First-principles data

ordered Hf0.125Ti0.875O2 in P1, triclinic
functional: r2SCANh
average volume per atom: 10.9 A^3/atom

Sr3Ga2O6 (strontium gallium oxide) in R-3m, rhombohedral
functional: r2SCAN meta-GGA
average volume per atom: 16.2 A^3/atom

B1 cadmium selenide
functional: B3LYP
average volume per atom: 24.3 A^3/atom
measured: CdSe (P63mc): volume 28.05 Å³/atom (diffraction)

Hf2HgN in Cmcm
functional: DFT-LDA
average volume per atom: 15.5 A^3/atom

Sr24Ti7SiO40 in I-4m2, tetragonal
functional: r2SCANh
average volume per atom: 14.9 A^3/atom

B1 cesium iodide
functional: r2SCAN+rVV10
average volume per atom: 56.5 A^3/atom
measured: CsI (Pm-3m): volume 47.62 Å³/atom (diffraction)

intermetallic LaPb2Bi2 in R-3m, rhombohedral
functional: r2SCAN meta-GGA
average volume per atom: 36.5 A^3/atom

intermetallic Na15Pb4 in I-43d, cubic
functional: r2SCAN meta-GGA
average volume per atom: 30.3 A^3/atom
measured: volume 30.89 Å³/atom (diffraction)

Rb7O3 in P2/m, no spin
functional: r2SCAN+rVV10
average volume per atom: 42.1 A^3/atom

Y7TaSi8O28 in P1, triclinic
functional: r2SCAN meta-GGA
average volume per atom: 12.7 A^3/atom

Ba24Ge7ReO40 in I-4m2, tetragonal
functional: r2SCANh
average volume per atom: 17.4 A^3/atom

intermetallic Nd2Co2Ga in Immm, orthorhombic
functional: r2SCAN meta-GGA
average volume per atom: 20.3 A^3/atom

6H-CaAlSi
functional: r2SCAN meta-GGA
average volume per atom: 22.3 A^3/atom

Cs2Se2 (cesium selenide) in Pbam, orthorhombic
functional: r2SCAN+rVV10
average volume per atom: 37.0 A^3/atom

ScZr3 in P63/mmc
functional: DFT-LDA
average volume per atom: 21.7 A^3/atom

RbCd2Cl5 (rubidium cadmium chloride) in Cmcm, orthorhombic
functional: r2SCAN+rVV10
average volume per atom: 26.1 A^3/atom

La3BiO6 (lanthanum bismuth oxide) in R-3, rhombohedral
functional: HSE06 hybrid DFT
average volume per atom: 18.0 A^3/atom

CsCl-type ScPd
functional: r2SCAN meta-GGA
average volume per atom: 17.9 A^3/atom
measured: volume 17.69 Å³/atom (diffraction)

VW12Mo11O48 (vanadium tungsten molybdenum oxide) in Cmmm, orthorhombic
functional: r2SCAN+U
average volume per atom: 11.7 A^3/atom

SiAsS in Pnna
functional: optB86b-vdW
average volume per atom: 22.9 A^3/atom

Ca4Te3S in P4/mmm
functional: r2SCAN+rVV10
average volume per atom: 29.8 A^3/atom

Ba3BiCr4(PO4)8 in P1, triclinic
functional: r2SCAN+U
average volume per atom: 13.2 A^3/atom

ordered Hf0.5Zr0.5O2 in P21/c, monoclinic
functional: HSE06 hybrid DFT
average volume per atom: 12.7 A^3/atom

titanium nitride (TiN), NSP calculation
functional: r2SCAN meta-GGA
average volume per atom: 9.5 A^3/atom
measured: TiN (Fm-3m): volume 9.51 Å³/atom (diffraction)